Simulation summary

* HoMnB3C (Pbam): PBE cell volume per atom 9 A^3/atom
* 3R-CaGe2 (R-3m): PBE cell volume per atom 25 A^3/atom
* BaSrRuO4 (I4mm), -1.5% biaxial strain in the (001) plane: SevenNet-0 (machine-learned potential) cell volume per atom 15 A^3/atom
* MoCaPb$_2$O$_6$ (Fm-3m): PBE+U cell volume per atom 15 A^3/atom
* NbVS4 (P-6m2): PBE+D3(BJ) cell volume per atom 18 A^3/atom
* ordered Ga$_{0.8}$Al$_{0.2}$P$_{0.4}$As$_{0.6}$ (R3m), (0001) biaxial strain, ε = -2.25%: PBE+D4 cell volume per atom 21 A^3/atom
* indium monochloride (Cmcm), under uniaxial strain of +1.2% in the [010] direction: PET-OMAD-S (machine-learned potential) cell volume per atom 28 A^3/atom [observed: unstrained InCl (P213): volume 29.56 Å³/atom (diffraction)]
* TaTiCN (R3m): LDA cell volume per atom 10 A^3/atom